First-principles data

PbICl, sheet by r2SCAN (remark: doubtful: the cell and its end members may not have kept one structure) => ΔE_mix vs. isostructural 2D PbI2 and 2D PbCl2 3.807 meV atom⁻¹
H4PF (P63mc, hexagonal), point defect Va_F (q = 0), supercell size: 36 atoms by PBEsol => total spin moment m_s of the cell 1 μB, largest on-site spin moment 0.350 μB
Ga2SbAs (P4mm, tetragonal), free-standing 2D crystal, number of layers: 2 by PBE+D3(BJ) (remark: doubtful) => N(E) within ~0.2 eV of E_F 0.177 states/eV per atom
Cd2ZnTe3 (P3m1, trigonal), (11-20) slab, film thickness 4.5 Å by PW91 (remark: doubtful: it includes the strain energy of another functional's geometry) => surface energy σ 0.22 J/m2
CrSn2, (0001) film, about 10 Å thick by PBE => N(E) within ~0.2 eV of E_F 0.795 states/eV per atom, spin polarization around the Fermi energy 4.42 %, largest on-site spin moment 3.151 μB
epsilon-Cu3Sn (Pmmn, orthorhombic), (100) slab, film thickness 8.5 Å by PBE (remark: doubtful) => N(E) within ~0.2 eV of E_F 0.277 states/eV per atom
CoNiB (Fmmm), (110) surface, 7.1 Å film by PBEsol => surface energy σ 2.94 J/m2
In2GaSe2S (Cm), sheet, 2 layers by PBE+D3 (remark: doubtful) => valence band maximum below the vacuum level 5.52 eV
IrGe, (001)-oriented film, ~9 Å thick, outermost Ge replaced by Si by PBEsol => average nearest-neighbor distance ⟨d_NN⟩ 2.411 Å, thickness d from the bottommost to the topmost atom 7.532 Å, separation between a replacement atom and the closest atom in the rest of the thin film 2.319 Å
1T-NiTe2, point defect Mn_Ni, 1/9 substitution by BLYP => N(E) within ~0.4 eV of E_F 0.541 states/eV per atom, spin polarization around the Fermi energy -6.01 %, total spin moment m_s of the cell 2.591 μB, largest on-site spin moment 2.833 μB
NiFe, (110) film, about 10 Å thick by PBE => N(E) within ~0.2 eV of E_F 0.851 states/eV per atom, largest on-site spin moment 2.885 μB
GeSiO4 (P21/c, monoclinic), point defect Si_Ge (q = 0), supercell size: 36 atoms by PBEsol => average displacement of first-nearest-neighbor atoms away from the defect site -0.071 Å, largest displacement magnitude among host-lattice atoms 0.084 Å
BaS, (110)-oriented film, ~11 Å thick by PW91 => calculated E_g^dir 1.640 eV
TlGaAlP3 (Imm2, orthorhombic), (010) slab, film thickness 4.0 Å by vdW-DF-cx => valence band maximum below the vacuum level 5.36 eV
CdZnO2 (R3m, rhombohedral), (11-20) slab, film thickness 8.4 Å by PBE+D3(BJ) => calculated E_g 0.88 eV
GaAl3O6 (R-3, rhombohedral), point defect Cd_Ga, 1/4 substitution by PBE+D3 => calculated largest eigenvalue gap in the neighborhood of the Fermi level 3.729 eV, calculated highest occupied to lowest unoccupied eigenvalue gap 0.000 eV [observed: GaAl3O6 (alloy, R-3c): band gap = 7.88 eV (film, XPS energy-loss onset)]
ferroelectric orthorhombic HfO2, (100) slab, film thickness 5.3 Å by LDA (remark: doubtful: it includes the strain energy of another functional's geometry) => surface energy σ 1.69 J/m2
maslovite (PtBiTe), (001) slab, film thickness 13.5 Å by MACE-MPA-0 (machine-learned potential) => surface energy σ 0.36 J/m2
Ir2PdNi3Si3 (Amm2, orthorhombic) by PET-OMat-S (machine-learned potential) => speed of sound (shear waves, polycrystal) 2.639 km s⁻¹, Debye characteristic temperature from elastic data 379.7 K
GeSi2N4 (P21/m, monoclinic), point defect C_N (site 2 of 4), 1/16 substitution by PBEsol => length of lattice vector a 7.771 Å, lattice parameter b 2.986 Å, c-axis lattice parameter 7.770 Å, ⟨d_NN⟩ (dopant site, 3-fold coordination) 1.841 Å, relative variation of the volume per atom 1.239 %
Ac4O4Br3Cl (I4mm, tetragonal) by r2SCAN => electron effective mass 0.51 m0
Pb2ZrTiO6 (P4mm, tetragonal), point defect Nb_Zr, 1/4 substitution by PBEsol => length of lattice vector a 3.999 Å, c-axis lattice parameter 8.294 Å, ⟨d_NN⟩ (dopant site, 5-fold coordination) 1.945 Å, relative variation of the volume per atom -1.153 %
SiO2 (C2, monoclinic), point defect Al_Si (site 2 of 3), 1/8 substitution by PBEsol (remark: doubtful: it includes the strain energy of another functional's geometry) => ΔE_sub 2.68 eV
Ca6AuMg (C2/m, monoclinic), (010) slab, film thickness 8.7 Å by PBEsol => calculated E_g 0.00 eV
MgCdZn2S4 (P3m1, trigonal), point defect Zn_Cd (q = 0), 32-atom supercell, elemental reference states by MACE-MPA-0 (machine-learned potential) => defect formation energy -0.41 eV
willemite-II Si3N4 (I-43d, cubic), point defect Sb_Si, 1/12 substitution by r2SCAN (remark: doubtful) => total spin moment m_s of the cell 1 μB
Li4Cl3Br (C2/m), neutral Br interstitial, under +3% of biaxial strain in the (001) plane ({311} on the underlying cubic axes), 32-atom cell by PBEsol => largest displacement magnitude among host-lattice atoms 1.383 Å
B4 MgS, (10-10) slab, film thickness 7.0 Å by r2SCAN => average nearest-neighbor distance ⟨d_NN⟩ 2.360 Å, separation of the film's two opposite outermost atomic planes 4.943 Å, shortest nearest-neighbor distance 2.326 Å
Na2Mg2SbP (Cm, monoclinic) by r2SCAN => formation energy from the elements -0.53 eV/atom
ZrC, (001)-oriented film, ~9 Å thick, outermost Zr replaced by Ta by PBEsol (remark: doubtful) => work function φ 4.09 eV
ScVAs2Br2 (Pm) by rev-vdW-DF2 (remark: doubtful) => electron effective mass 2.03 m0
TaTi2Se6, point defect P_Se (next to 3 Ti) in a sheet, 16.7% P doping by r2SCAN => length of lattice vector a 3.534 Å, lattice parameter b 18.50 Å, thickness d from the bottommost to the topmost atom 3.122 Å, ⟨d_NN⟩ (dopant site, 3-fold coordination) 2.401 Å, relative variation of the area per atom 0.036 %